Simulation summary

monoclinic Cl6MgV2 [C2/m] by MS1 (remark: not the ground state) => largest spin moment on one atom 2.665 μB
monoclinic FeO6Ta2 [C2/m] by SOGGA => largest spin moment on one atom 3.570 μB [experimental value: FeO6Ta2 (P42/mnm): ordered moment 4.08 μB (for Fe)]
tetragonal Ir5MnV4 [P4/mmm] by AM05 (remark: doubtful) => largest spin moment on one atom 0.984 μB
cubic Be3Mn4O12SeSi3 [P-43n] by LAK (remark: not the ground state) => largest spin moment on one atom 4.524 μB
AlO3Sc perovskite [Pnma], hafnium on the aluminum site (Hf_Al), substituted fraction x = 1/8 by DFT (r2SCAN) (remark: doubtful: differences from other cells or methods may come from unequal k-meshes, smearings or other settings) => largest spin moment on one atom 0.161 μB
monoclinic Br6K2V [C2/m] by hybrid DFT (HSE06) => largest spin moment on one atom 1.067 μB
rhombohedral AlCoIrTa [R3m] by rev-vdW-DF2 => largest spin moment on one atom 1.240 μB
orthorhombic Ni3O8V2 [Cmce] by rMS-RPBEl => largest spin moment on one atom 1.604 μB [experimental value: ordered moment 2.4 μB (single crystal, for Ni, 0.1 K, single-crystal neutron diffraction)]
monoclinic NaNiO2 [P21/c], (010) surface, 4.5 Å thick film by r²SCAN+rVV10 => largest spin moment on one atom 1.161 μB
double perovskite CoFeLa2O6 [R-3], (11-20) surface, 5.4 Å thick film by DFT (r2SCAN) => largest spin moment on one atom 3.602 μB
rhombohedral Te2V [R3m], freestanding sheet, 4-layer by r²SCAN+D3(BJ) => largest spin moment on one atom 1.240 μB
rhombohedral HoNaS2 [R-3m] by PBEsol+SOC (remark: not the ground state) => largest spin moment on one atom 3.635 μB, largest orbital moment on one atom, in size 3.802 μB